First-principles data

We ran r2SCAN+rVV10 on monoclinic WTe₄Cl₆ (C2/c) and found that its formation energy is -0.71 eV per atom.
When orthorhombic terbium nickel germanide (TbNiGe₂) (Cmcm) is calculated with r2SCAN, the formation energy is -0.77 eV per atom.
We ran r2SCAN+U on monoclinic lithium nickel manganese oxide (Li₂Ni₃MnO₆) (C2) and found that its formation energy is -1.70 eV per atom.
We ran vdW-DF-cx on HfTa2Te6 (C2/m) and found that its formation energy is -0.47 eV per atom.
We ran r2SCAN on orthorhombic lanthanum mercury oxide (La₃HgO₂) (Immm) and found that its formation energy is -2.22 eV per atom.
When cuprite (copper(I) oxide) is calculated with r2SCAN+U, the formation energy is -0.57 eV per atom. In experiments on it, the formation enthalpy is -168.6 kJ/mol (cubic).
When TlAgCdTe3 (Cm) is calculated with r2SCAN+rVV10, the formation energy is -0.24 eV per atom.
We ran PBEsol on monoclinic tin molybdenum oxide (Sn₇MoO₁₆) (C2) and found that its formation energy is -1.71 eV per atom.
When tetragonal SnZnCuAgTe₄ (I4̄) is calculated with HSE06, the formation energy is -0.34 eV per atom.
We ran r2SCAN+rVV10 on monoclinic cadmium indium antimonide (Cd₂InSb₅) (C2/m) and found that its formation energy is 0.05 eV per atom.
When orthorhombic Cu₁₆Cs₁₆PoSe₁₅ (Fmm2) is calculated with HSEsol, the formation energy is -0.81 eV per atom.
When trigonal intermetallic Ba₆CuAg (P3̄1c) is calculated with r2SCAN, the formation energy is -0.03 eV per atom.
When tetragonal intermetallic Li₈BaPd₄ (I4/mmm) is calculated with r2SCAN, the formation energy is -0.34 eV per atom.
We ran r2SCAN on cubic molybdenum nickel nitride (Mo₄Ni₂N) (Fd3̄m) and found that its formation energy is -0.21 eV per atom.
When C49-titanium disilicide is calculated with r2SCAN, the formation energy is -0.54 eV per atom. When TiSi2 (Fddd) is measured, the formation enthalpy is -170.9 kJ/mol, or -0.5904 eV/atom (powder, high-temperature calorimetry).
We ran r2SCAN+rVV10 on Cs8K8Pb15TcCl48 (P1) and found that its formation energy is -1.76 eV per atom.
When Ba2ZnMoO6 (Fm-3m) is calculated with r2SCAN+U, the formation energy is -2.57 eV per atom.
We ran HSE06 on monoclinic sodium zinc platinum oxide (Na₂ZnPtO₄) (P2/c) and found that its formation energy is -1.27 eV per atom.
We ran HSE06 on orthorhombic sodium silver oxide (Na₃AgO₂) (Ibam) and found that its formation energy is -1.01 eV per atom.
We ran r2SCAN on triclinic lithium protactinium tungsten selenide (Li₁₂Pa₃WSe₁₆) (P1) and found that its formation energy is -1.36 eV per atom.
When Ag2BeGeSe4 (I-4) is calculated with r2SCAN+rVV10, the formation energy is -0.40 eV per atom.
When trigonal lanthanum gallium tin oxide (La₃Ga₅SnO₁₄) (P321) is calculated with PBEsol, the formation energy is -2.46 eV per atom.
When trigonal MgGe₄O₉ (P321) is calculated with r2SCAN, the formation energy is -1.82 eV per atom.
We ran r2SCAN on orthorhombic intermetallic Mn₄FeGa (Cmmm) and found that its formation energy is -0.08 eV per atom.
We ran r2SCAN on Zr5Sn3B (P63/mcm) and found that its formation energy is -0.74 eV per atom.
We ran r2SCAN on NaLu(SO4)2 (I-4) and found that its formation energy is -2.15 eV per atom.
When perovskite VHoO₃ is calculated with HSE06, the formation energy is -3.30 eV per atom.
We ran r2SCAN on CaIr2Si (I41/amd) and found that its formation energy is -0.83 eV per atom.
We ran r2SCAN on rhombohedral yttrium titanium nitride (Y₅Ti₃N₈) (R3̄m) and found that its formation energy is -1.81 eV per atom.
When KNaTe (Pnma) is calculated with r2SCAN+rVV10, the formation energy is -1.21 eV per atom.
When CaLu2Se4 (Pnma) is calculated with r2SCAN, the formation energy is -2.15 eV per atom.
When rhombohedral scandium magnesium oxide (Sc₂MgO) (R3̄m) is calculated with PBEsol, the formation energy is -1.55 eV per atom.